Simulation summary

According to CAM-B3LYP, Al2AsSb (space group R3m) (-1% strain applied along the [11-20] axis) has a calculated band gap E_g of 3.8 eV. At the r2SCAN level, Al2AsP (space group R-3m) (biaxial ε_∥ = +1.6%, (0001) plane) shows a DOS within ~0.2 eV of E_F of 0.301 states/eV per atom, a strain energy of 4.846 meV atom⁻¹ and an average in-plane stress (σ_xx + σ_yy)/2 (tensile > 0) of 2.752 GPa. At the r2SCAN level, Sc2RuCo intermetallic (space group P4/mmm) shows a volume of 16 Å³ per atom. At the PBEsol level, SrY2Ag2Au intermetallic (space group I4mm) shows a formation enthalpy of -0.5 eV/atom. According to GFN1-xTB (tight binding), 3R-MoSe2 (space group R3m) (+1.5% uniaxial strain along [11-20], other dimensions held) (remark: without LO-TO splitting) has a highest-frequency Γ mode without LO–TO splitting of 287 cm⁻¹. When MoSe2 (bilayer, P63/mmc) is measured, the highest zone-centre phonon is 354 cm⁻¹ (few layers, 2 layers, 4 K, near-resonant Raman). At the PBEsol level, Ge13C (space group I-4m2) (+2% biaxial strain in the (001) plane, other dimensions held) shows a lowest zone-center optical phonon frequency (negative if imaginary) of 47.83 cm⁻¹. According to r2SCAN, Cd2Hg2SeTe3 (space group P3m1) (remark: doubtful) has an average lattice thermal conductivity at 300 K of 0.873 W/mK, a κ_ph ∥ c at 300 K of 0.732 W/mK and an isotopically pure lattice thermal conductivity κ_pure at 300 K, averaged over x, y and z of 0.877 W/mK. According to PBEsol, Y2ZnIn intermetallic (space group P4/mmm) (+2.4% strain along [001], no Poisson relaxation) has a lowest zone-center optical phonon frequency (negative if imaginary) of 98.20 cm⁻¹. At the LDA (VWN) level, TaPt3 intermetallic (space group Pm-3m) (same cell size and shape as TaRu3) shows a DOS within ~0.2 eV of E_F of 1.180 states/eV per atom and a mean Fermi speed of 2.777 10⁵ m/s. According to AM05, Ag4CsKRb2Te4 (space group C2/m) has a directional harmonic mean hole mass ⟨1/m_h*⟩⁻¹ of 0.120 m_0. At the mBEEF level, Ga3InP2Sb2 (space group P-4m2) shows a formation enthalpy of -0.2 eV/atom. According to AM05, iridium silicide (Ir2Si) (space group Fm-3m) has a calculated band gap E_g of 0.0 eV. According to SCAN+rVV10, ScIr2Ga intermetallic (space group Fm-3m) (+2% (110) biaxial strain, out-of-plane dimension fixed) has a DOS within ~0.2 eV of E_F of 0.100 states/eV per atom, a strain energy of 18.40 meV atom⁻¹ and an average in-plane stress (σ_xx + σ_yy)/2 (tensile > 0) of 9.803 GPa. According to PBEsol, La6P4TeSe (space group C2/m) (remark: doubtful: it relaxed to a cell whose proportions differ from the given one's by over 8%) has a longitudinal sound speed in the polycrystalline material of 4.787 km s⁻¹, an isotropic aggregate V_S of 2.722 km s⁻¹ and a Debye temperature from elastic constants of 297.7 K. At the PBEsol level, MgYRh4 (space group F-43m) shows a lowest zone-center optical phonon frequency (negative if imaginary) of 59.88 cm⁻¹, a dimensionless electron–phonon coupling λ_el-ph of 0.516 and an electron mean free path λ (300 K) of 3.942 nm. According to TM, wolframite-type magnesium molybdate (remark: doubtful) has a directional harmonic mean hole mass ⟨1/m_h*⟩⁻¹ of 2.785 m_0. According to LDA, zirconium cobalt boride (ZrCo3B) (space group Pm-3m) has a lowest zone-center optical phonon frequency (negative if imaginary) of 125.6 cm⁻¹. At the rSCAN level, MoSiB4 (space group P6/mmm) shows a DOS within ~0.2 eV of E_F of 0.476 states/eV per atom. According to r2SCAN, Ti3RePd2 (space group P4/mmm) has a lowest zone-center optical phonon frequency (negative if imaginary) of 74.07 cm⁻¹. At the r²SCAN+D3(BJ) level, Sb2Se5Si2Te (space group P1) shows a volume of 27 Å³ per atom. At the HSE06 level, silver bismuth selenide (Ag3BiSe4) (space group P-43m) (remark: doubtful: it includes the strain energy of another functional's geometry) shows a formation enthalpy of -0.1 eV/atom. According to r2SCAN, magnesium hexafluorostannate (MgSnF6) (space group Fm-3m) has a volume of 15 Å³ per atom. At the r2SCAN level, Ti3Hf intermetallic (space group Amm2) shows a formation enthalpy of 0.0 eV/atom. According to AM05, Ag4SnBi (space group P4/mmm) has a calculated band gap E_g of 0.0 eV. At the rVV10 level, 1T-vanadium ditelluride (space group P-3m1) (biaxial ε_∥ = -3%, (0001) plane) shows a volume of 26 Å³ per atom. Measurements on unstrained VTe2 (C2/m) find a volume of 24.47 Å³/atom (diffraction). According to PET-OMat-S (machine-learned potential), In2Ga2P3Sb (space group Cmm2) has a Debye temperature from elastic constants of 291.6 K. At the PBEsol level, Ti6GaSn2 intermetallic (space group P-62m) shows a lowest zone-center optical phonon frequency (negative if imaginary) of 106.0 cm⁻¹, a phonon-limited in-plane resistivity ρ_ab at 300 K of 135.7 uOhm cm, a 300 K lattice-scattering resistivity along c of 26.42 uOhm cm, a dimensionless electron–phonon coupling λ_el-ph of 0.357 and an electron mean free path λ (300 K) of 3.764 nm. According to PBEsol, Y3ScC2S2 (space group P3m1) has a lowest zone-center optical phonon frequency (negative if imaginary) of 73.70 cm⁻¹. According to HISS, Ta3NbW2 intermetallic (space group P4/mmm) has a DOS within ~0.2 eV of E_F of 0.746 states/eV per atom. At the r2SCAN level, monoclinic magnesium tungstate (biaxial ε_∥ = -2%, (001) plane) (remark: without LO-TO splitting) shows a highest-frequency Γ mode without LO–TO splitting of 940 cm⁻¹. As measured, unstrained MgWO4 (P2/c) has a highest zone-centre phonon of 917 cm⁻¹ (Raman spectroscopy). According to PBEsol, Li3Lu3ZnAg2 intermetallic (space group P-6) has a longitudinal sound speed in the polycrystalline material of 3.119 km s⁻¹, an isotropic aggregate V_S of 1.418 km s⁻¹ and a Debye temperature from elastic constants of 175.3 K. According to r²SCAN+rVV10, Mo2CrMn3 intermetallic (space group R-3m) (biaxial ε_∥ = +0.5%, (0001) plane) has a DOS within ~0.2 eV of E_F of 1.357 states/eV per atom, a strain energy of 0.903 meV atom⁻¹ and an average in-plane stress (σ_xx + σ_yy)/2 (tensile > 0) of 2.235 GPa.